{"formula": "tetragonal GaP", "sg": "P4/mmm", "xc": "DFT-PBEsol", "formation energy [eV per atom]": 0.23, "experiment": "GaP (zincblende, F-43m): formation enthalpy = -100.2 kJ/mol (298 K)"}
{"formula": "rhombohedral In4S3Se3", "sg": "R32", "case": "-1.2% equibiaxial strain in (10-10)", "xc": "DFT-PBE", "remark": "without LO-TO splitting", "highest zone-center phonon [cm⁻¹]": 275}
{"formula": "wurtzite AlN", "sg": "P63mc", "case": "+1.6% equibiaxial strain in (11-20)", "xc": "DFT-PBEsol", "lowest optical phonon at the zone centre (negative if imaginary) [cm⁻¹]": 230.1}
{"formula": "YInSnMoS8", "sg": "I-4m2", "xc": "DFT-PBEsol", "formation energy [eV per atom]": -0.60}
{"formula": "orthorhombic Ta2O5", "sg": "Pmmn", "case": "uniaxially strained by +0.75% along [010]", "xc": "DFT-PBE", "electron effective mass [electron masses]": 0.46}
{"formula": "MnFeP2O6", "case": "free-standing 2D crystal", "xc": "DFT-PBEsol", "density of states within about 0.2 eV of the Fermi level [states/eV per atom]": 0.458, "spin polarisation near the Fermi level [%]": -99.92}
{"formula": "hexagonal Sr2Br3I", "sg": "P-6m2", "case": "+2.25% equibiaxial strain in (10-10)", "xc": "GLLB-SC", "computed band gap [eV]": 6.63}
{"formula": "orthorhombic RuB2", "case": "+0.8% equibiaxial strain in (001)", "xc": "DFT-r2SCAN", "longest distance from Ru to its first shell of neighbours [Å]": 2.271, "strain normal to the (001) plane [%]": -0.316}
{"formula": "Bi2Se2Te", "case": "free-standing 2D crystal, +2% equibiaxial in-plane strain", "xc": "DFT-PBE", "mean distance to the nearest neighbour [Å]": 2.983, "height between the outermost atoms [Å]": 7.150, "shortest distance from Te to its first shell of neighbours [Å]": 3.278, "longest distance from Te to its first shell of neighbours [Å]": 3.278}
{"formula": "triclinic Ga3Al3AsP5", "sg": "P1", "case": "at p = 2 GPa", "xc": "DFT (LDA)", "hole mass (harmonic mean over directions) [m_e]": 0.264}
{"formula": "monoclinic TaVO5", "sg": "Pm", "xc": "RPBE", "computed smallest direct gap [eV]": 1.357}
{"formula": "CoSi2", "sg": "P6/mmm", "xc": "WC", "remark": "doubtful: it includes the strain energy of another functional's geometry", "energy relative to the fluorite structure [meV/atom]": 809.5}
{"formula": "orthorhombic SiO2", "sg": "Ima2", "case": "uniaxially strained by +1.5% along [100]", "xc": "DFT-PBEsol", "lattice constant c [Å]": 5.135, "density [g/cm³]": 1.825, "mean distance to the nearest neighbour [Å]": 1.616, "shortest distance from O to its first shell of neighbours [Å]": 1.610, "longest distance from O to its first shell of neighbours [Å]": 1.626, "experiment": "unstrained SiO2 (amorphous, fused quartz fiber): density = 2.2 g/cm³"}
{"formula": "NiO", "case": "free-standing 2D crystal, -1% equibiaxial in-plane strain", "xc": "PW91", "magnetic moment [μB per atom]": 0.55}
{"formula": "rutile (TiO2)", "xc": "DFT-PBEsol", "shear modulus (Hill average) [GPa]": 112.1, "Young's modulus (Hill average) [GPa]": 289.0, "energy relative to the C2/c structure [meV/atom]": -103.2, "Poisson's ratio (Hill average)": 0.289, "experiment": "shear modulus = 108.1 GPa (rutile), Young's modulus = 284.2 GPa (rutile, polycrystal, 298 K), Poisson's ratio = 0.28 (296 K, purity 99.6%, sample density 4.01 g/cm3)"}
{"formula": "cubic MoO3", "sg": "Pm-3m", "xc": "DFT-r2SCAN", "volume [Å³ per atom]": 13.6, "experiment": "MoO3 (Pnma): volume = 12.69 Å³/atom (diffraction)"}
{"formula": "β-Mn2V2O7", "sg": "C2/m", "case": "+2.4% uniaxial strain along [010]", "xc": "DFT-PBEsol", "magnetic moment [μB per atom]": 0.91}
{"formula": "monoclinic Ir2PtPdSi4", "sg": "Pm", "case": "-1.6% equibiaxial strain in (001)", "xc": "optB86b-vdW", "computed band gap [eV]": 0.00}
{"formula": "Cu2O", "sg": "Pn-3m", "xc": "DFT (LDA)", "shear modulus (Hill average) [GPa]": 3.36, "Young's modulus (Hill average) [GPa]": 10.01, "elastic constant C11 [GPa]": 157.6, "elastic constant C12 [GPa]": 142.3, "elastic constant C44 [GPa]": 1.80, "experiment": "shear modulus = 10.3 GPa (Cu2O type, 293 K, Hill average from single-crystal elastic constants, ultrasonic pulse), Young's modulus = 30.12 GPa, C11 = 116.5 GPa (pulse-echo), C12 = 105 GPa, C44 = 12.1 GPa (pulse-echo)"}
{"formula": "Li2CuO2", "sg": "C2/c", "xc": "PBE+D3(BJ)", "remark": "doubtful: it includes the strain energy of another functional's geometry", "energy relative to the Immm order [meV/atom]": 195.8}
{"formula": "tetragonal NaInZr2O6", "sg": "P4/mmm", "xc": "DFT-PBEsol", "volume [Å³ per atom]": 13.5}
{"formula": "trigonal MgGeN2", "sg": "P3m1", "case": "+4.5% shear deformation between [1-100] and [0001]", "xc": "DFT-r2SCAN", "energy relative to the unstrained cell [meV/atom]": 4.591, "shear stress [GPa]": 2.747}
{"formula": "GaAlN2", "sg": "P3m1", "case": "+3.6% biaxial strain in the (0001) plane", "xc": "HSE06@PBE", "computed smallest direct gap [eV]": 3.184}
{"formula": "tetragonal BaAl4", "sg": "I4/mmm", "case": "uniaxially strained by +0.75% along [001]", "xc": "DFT-r2SCAN", "density of states within about 0.2 eV of the Fermi level [states/eV per atom]": 0.248, "energy relative to the unstrained cell [meV/atom]": 0.353, "uniaxial stress, positive in tension [GPa]": 0.737}